Calculated properties

DFT-LDA gives a Tl dopant on an In site (site 1 of 2) in Cu$_2$ZnIn$_2$S$_5$ (space group P1) (substituted fraction x = 1/8) a theoretical E$_{LUMO}$ − E$_{HOMO}$ of 0.000 eV.

HSE06+D3(BJ) predicts that a nanosheet of Hf$_2$ZrTaSe$_8$ (space group Pm) (2L) has a density of states within about 0.2 eV of the Fermi energy of 0.195 states/eV per atom.

r2SCAN meta-GGA predicts that an In dopant on a Si site in Mo$_4$C$_3$Si (space group Pmm2) (substituted fraction x = 1/4) has a substitution energy E$_{sub}$ of 4.49 eV.

r2SCAN meta-GGA predicts that HfZr$_3$Ru$_4$Co$_{16}$ (space group P$\bar{4}$3m) has a density of states within about 0.4 eV of the Fermi energy of 0.990 states/eV per atom, a spin polarisation of the electronic states near the Fermi level of -54.91 %, a largest on-site spin moment of 1.786 μ_B and a ΔH$_{mix}$ relative to ZrRuCo$_4$ (F$\bar{4}$3m) and HfRuCo$_4$ (F$\bar{4}$3m) of 0.170 meV/atom.

HSE12 gives a (001)-oriented surface of tetragonal MgF$_2$ (d$_{slab}$ = 13.8 Å) a CBM depth below vacuum of 1.18 eV.

HSE06 hybrid DFT predicts that a neutral As monovacancy in Y$_{10}$Ga$_3$As$_3$ (space group P$\bar{6}$2m) (cell size N$_{atoms}$ = 32) has a density of states within about 0.4 eV of the Fermi energy of 0.515 states/eV per atom.

HSE06 hybrid DFT predicts that a (11$\bar{2}$0)-oriented surface of Sr$_2$CuO$_2$Br (space group R$\bar{3}$m) (d$_{slab}$ = 4.0 Å) has a CBM depth below vacuum of 1.43 eV.

r2SCAN meta-GGA gives a (001)-oriented surface of LaNiGe$_2$ (space group Cmcm) (d$_{slab}$ = 8.4 Å) a theoretical band gap of 0.00 eV.

HSE06+D3(BJ) gives Ga$_8$TeSe$_3$S$_4$ (space group Cm) a heat of formation of -0.70 eV/atom.

r2SCAN meta-GGA gives SrCaPb (space group Pnma) an a of 8.515 Å, a b-axis length of 5.209 Å and a cell parameter along the c axis of 9.665 Å. Experimentally, it has a = 8.509, b = 5.189, c = 9.74 Å (diffraction, on the paper's own axes).

GW (G₀W₀@r2SCAN) predicts that a Se dopant on a S site in AgPS (space group Pnma) (substituted fraction x = 1/8) has a theoretical largest energy gap near the Fermi level of 0.669 eV and a theoretical E$_{LUMO}$ − E$_{HOMO}$ of 0.669 eV.

HSE06+D3(BJ) gives a nanosheet of NbMoS$_3$Se (space group Cm) (layer number N = 1) a magnetic moment per atom of 0.00 Bohr magnetons per atom.